First-principles data

* Nb2W (P-3m1, #164), +0.5% biaxial strain in the (0001) plane: DFT (PBE) (remark: doubtful) mean Fermi velocity 4.725 10⁵ m/s
* Al3Hg (P-6m2, #187): PET-MAD-S 1.6 (machine-learned potential) (remark: without LO-TO splitting) highest zone-center phonon frequency 312 cm-1
* MoSe2Te2W (P-6m2, #187): DFT (r2SCAN) (remark: doubtful: it includes the strain energy of another functional's geometry) formation energy -0.43 eV/atom
* FeMnPt (Fmm2, #42), -4.5% uniaxial strain along [001], other dimensions held: DFT (PBE) net magnetic moment 0.00 μB/atom
* CdHgO2 (P4/mmm, #123), +0.75% uniaxial strain along [100]: DFT (PBE) density of states within about 0.2 eV of the Fermi level 0.152 states/eV per atom, mean Fermi velocity 3.390 10⁵ m/s, energy relative to the unstrained cell 0.239 meV/atom, uniaxial stress, positive in tension 0.707 GPa
* AlN4Y3 (P3m1, #156): PET-OMAD-S (machine-learned potential) formation energy -1.47 eV/atom
* MoSeTe (P-6m2, #187): rVV10 lowest optical phonon at the zone centre (negative if imaginary) 23.48 cm⁻¹
* Au2CuIn (P4/mmm, #123): DFT (PBE) lattice constant a 4.220 Å, lattice constant c 3.940 Å, density 13.55 g/cm³, mean distance to the nearest neighbour 2.886 Å, shortest distance from Cu to its first shell of neighbours 2.886 Å, longest distance from Cu to its first shell of neighbours 2.984 Å
* CCd2Rb4S2 (P4/mmm, #123): DFT (PBE) density of states within about 0.2 eV of the Fermi level 0.675 states/eV per atom
* HfN2OZr (Cm, #8), +1.5% biaxial strain in the (010) plane: DFT-LDA computed smallest direct gap 1.911 eV
* AgAl2NaS4 (C2/m, #12), at 1 GPa: HSE06@PBE computed band gap 2.96 eV
* orthorhombic perovskite strontium zirconium trioxide (Pnma, #62), -0.75% uniaxial strain along [010]: DFT (PBEsol) longest distance from Zr to its first shell of neighbours 2.100 Å, mean transverse strain 0.184 %
* F4GaRb (I-4m2, #119): PET-MAD-S 1.6 (machine-learned potential) formation energy -2.93 eV/atom
* CsCl-type nickel monoaluminide, -2.4% uniaxial strain along [001]: DFT (PBE) computed band gap 0.00 eV; vs experiment: unstrained NiAl (CsCl structure, Pm-3m): band gap 0 eV (metallic, no gap)
* HgMnO4Pb2 (P4/mmm, #123), at 7.5 GPa: DFT (PBE) largest spin moment on one atom 2.509 μB
* MoS4W (P-6m2, #187): GFN1-xTB (tight binding) (remark: doubtful: it relaxed to a cell whose proportions differ from the given one's by over 8%; without LO-TO splitting) highest zone-center phonon frequency 445 cm-1
* chalcopyrite beryllium silicon nitride, -1.2% uniaxial strain along [001]: DFT (PBE) volume 8.4 Å³/atom; vs experiment: unstrained BeSiN2 (Pna21): volume 8.36 Å³/atom (diffraction)
* Co3Pd (R-3m), -3% biaxial strain in the (0001) plane: DFT (PBEsol) computed band gap 0.00 eV
* In4TeSeS2 (Fmm2): DFT (r2SCAN) volume 28.8 Å³/atom
* MoSSe3W (Cm, #8), -1.6% biaxial strain in the (100) plane: GFN1-xTB (tight binding) (remark: doubtful) mean electron effective mass 0.72 m_e
* Sr2AlTaO6 (P4/mmm), +0.5% biaxial strain in the (001) plane: DFT (r2SCAN) volume 12.2 Å³/atom
* AlNbO8Zr2 (I-4, #82), -3% uniaxial strain along [001], other dimensions held: DFT (r2SCAN) energy relative to the unstrained cell 11.51 meV/atom, uniaxial stress, positive in tension -11.46 GPa
* Al4Ga2N3Sb3 (P3m1, #156): r2SCAN+rVV10 formation energy -0.40 eV/atom
* Hf3ZrS5Se3 (Cm), +0.5% biaxial strain in the (100) plane: r2SCAN+D3(BJ) longest distance from Zr to its first shell of neighbours 2.689 Å, strain normal to the (100) plane -0.203 %